| Crystal | Space group | System | measured | Theory | Remark | Result |
|---|---|---|---|---|---|---|
| InBNAs | P-6m2, no. 187 | - | - | PET-MAD-S 1.6+D3(BJ) (machine-learned potential) | - | shear modulus (Hill average) 33.76 GPa; Young's modulus (Hill average) 86.98 GPa; elastic constant C11 332.2 GPa; elastic constant C12 166.1 GPa; elastic constant C13 -1.88 GPa; elastic constant C33 27.03 GPa |
| InAl2Sb3 | Cm, no. 8 | Cm ordering, 50% unlike pairs | - | rSCAN | doubtful: it includes the strain energy of another functional's geometry | energy of formation -0.25 eV per atom |
| Li2MgGeO4 | C2/m, no. 12 | - | Li2MgGeO4 (orthorhombic Pmn2_1, Pmn21): band gap = 5.47 eV (powder, 300 K, diffuse reflectance spectroscopy) | HSE06@PBE | - | calculated smallest direct gap 5.279 eV |
| TiTaCu2 | Fm-3m, no. 225 | - | - | revPBE | - | volume 15.1 Å³ per atom |
| BaAl2SnO6 | P4/mmm, no. 123 | - | - | PBE | - | energy of formation -2.20 eV per atom |
| TaReMoP3 | Amm2, no. 38 | - | - | PBEsol | - | density 10.63 g/cm³; mean distance to the nearest neighbour 2.450 Å; lattice constant a 3.185 Å; lattice constant b 3.242 Å; lattice constant c 16.82 Å; mean distance from the Re site to its 6 nearest neighbours 2.445 Å |
| In2Si2O7 | C2/m | - | - | LDA | - | mean electron mass 0.37 electron masses |
| wurtzite AlSb | - | (0001) biaxial strain, ε∥ = +2.4%, ε⊥ = 0 | unstrained AlSb (zincblende, F-43m): smallest direct gap = 2.3 eV (295 K, critical point E0, electroreflectance) | GW (G0W0@PBE) | - | calculated smallest direct gap 1.144 eV |